Simulation summary

| crystal | space group | system | functional | remark | result | expt. |
|---|---|---|---|---|---|---|
| BeTe | R3̄m, No. 166 | - | r²SCAN+D3(BJ) | - | density 4.844 g/cm³; mean distance to the nearest neighbour 2.450 Å; lattice constant a 3.947 Å; lattice constant c 20.82 Å; mean distance from the Be site to its 4 nearest neighbours 2.467 Å | BeTe (zincblende, F-43m): density 5.09 g/cm³ (calculated (X-ray) density) |
| SnSe | P2₁/m, No. 11 | - | DSH | - | theoretical band gap 0.40 eV | SnSe (orthorhombic GeS type, Pnma): band gap 0.9 eV |
| Al₄Au₅Hf | P4/mmm, No. 123 | at the lattice parameters of HfIr₅Al₄ | GGA-PBEsol | - | density of states within about 0.2 eV of the Fermi level 0.355 states/eV per atom | - |
| FeLu₃Sb | Pm3̄m, No. 221 | - | GGA-PBEsol | - | formation energy -0.18 eV/atom | - |
| Pd₃ScMg₂ | P4/mmm, No. 123 | - | HSE12 | - | theoretical band gap 0.00 eV | - |
| ZnAu₂SiTe₄ | I4̄, No. 82 | at the lattice parameters of Ag₂ZnSiTe₄ | r²SCAN | - | lowest optical phonon at the zone centre (negative if imaginary) 15.82 cm⁻¹ | - |
| In3Se2 | C2/m | - | N12 | - | density of states within about 0.4 eV of the Fermi level 0.254 states/eV per atom | - |
| In₂CaAs₂ | R3̄m, No. 166 | - | DFT-LDA | - | formation energy -0.62 eV/atom | - |
| Co₂Sc₃Mg | P4/mmm, No. 123 | - | r²SCAN | doubtful: two programs disagree under PBEsol | lattice constant c 10.93 Å | - |
| Rh2ZnAl | Fm-3m | +2% uniaxial strain along [001] | r²SCAN | - | density of states within about 0.2 eV of the Fermi level 0.268 states/eV per atom; mean Fermi velocity 8.058 10⁵ m/s; energy relative to the unstrained cell 3.656 meV/atom; uniaxial stress, positive in tension 4.370 GPa | - |
| Ta2CSeS | Cm | - | rVV10 | - | volume 17.1 Å³/atom | - |
| Cs2Cu2Cl2IBr | Amm2 | - | DD-RSH-CAM | - | theoretical band gap 5.23 eV | - |
| AgIrCu | P4/nmm | - | r²SCAN | - | phonon-limited resistivity at 300 K 20.4 μΩ cm | - |
| GeSi5C2 | Amm2 | - | PET-OMAD-S (machine-learned potential) | - | lowest optical phonon at the zone centre (negative if imaginary) 114.5 cm⁻¹ | - |
| ZnMgLa₂N | P4/mmm, No. 123 | under 4.5 GPa pressure | SevenNet-l3i5 (machine-learned potential) | without LO-TO splitting | highest zone-center phonon frequency 467 cm-1 | - |
| TaSi₂C₃ | P3m1, No. 156 | - | r²SCAN | without LO-TO splitting | highest zone-center phonon frequency 803 cm-1 | - |
| GaInNa₂Se₄ | I4̄, No. 82 | - | r²SCAN | - | static dielectric constant 8.2 | - |
| ZnSiO₃ ilmenite | - | uniaxial strain ∥ [11̄00]: -0.75% | HSE | - | lattice constant a 4.721 Å; lattice constant c 13.83 Å; density 5.252 g/cm³; mean distance to the nearest neighbour 1.807 Å; shortest distance from Si to its first shell of neighbours 1.764 Å; longest distance from Si to its first shell of neighbours 1.808 Å | unstrained ZnSiO3 (ilmenite, R-3): a = 4.746, c = 13.757 Å, density 5.253 g/cm³ (X-ray density, powder X-ray diffraction) |
| CdBr₂ | P3m1, No. 156 | - | r²SCAN+D3(BJ)-ATM | - | volume 29.2 Å³/atom | - |
| Ge-III | - | ε_biax = +1.5% in the (001) plane | Tersoff (force field) | - | volume 22.1 Å³/atom | unstrained Ge (P43212): volume 20.45 Å³/atom (diffraction) |
| Cu₂AuY₃ | P4/mmm, No. 123 | - | r²SCAN | - | density of states within about 0.2 eV of the Fermi level 0.546 states/eV per atom; Drude plasma energy (mean over directions) 5.001 eV; Drude plasma energy (in the basal plane) 5.184 eV; Drude plasma energy (along c) 4.614 eV; resistivity times mean free path, ρλ (mean over directions) 12.35 10⁻¹⁶ Ω m²; resistivity times mean free path, ρλ (in the basal plane) 11.30 10⁻¹⁶ Ω m² | - |
| AgMgCl₃ | R3̄, No. 148 | - | DFT-LDA | without LO-TO splitting | highest zone-center phonon frequency 304 cm-1 | - |
| YInSc2B2N6 | Cm | - | PET-OMat-S (machine-learned potential) | - | formation energy -0.91 eV/atom | - |
| fluorite-type SrBr₂ | - | - | HSE | - | theoretical band gap 5.31 eV | - |